BiYNa2O4 (P2/m, #10), at 5 GPa by DFT-HSE06 → atomic volume 13.6 A^3/atom
AgRh2Y3 (P4/mmm, #123), biaxial ε_∥ = -1.5%, (001) plane by DFT-HSE06 → atomic volume 21.1 A^3/atom
Li2ZnBrCl3 (Cm) by SG4 → atomic volume 24.1 A^3/atom
NiAs-type palladium monotelluride, biaxial ε_∥ = +1.2%, (10-10) plane by DFT-r2SCAN → atomic volume 21.9 A^3/atom [measured: unstrained PdTe (P63/mmc): volume 21.17 Å³/atom (diffraction)]
K2TlAsCl6 (R3) by SevenNet-l3i5 (machine-learned potential) → atomic volume 33.0 A^3/atom
tantalum diarsenide (TaAs2) (P-1, #2) by DFT-PBEsol → atomic volume 17.6 A^3/atom
Ag2LaMg2 (I4/mmm, #139) by DFT-HSE06 → atomic volume 24.2 A^3/atom
TaWV2C4 (P3m1) by SOGGA → atomic volume 9.9 A^3/atom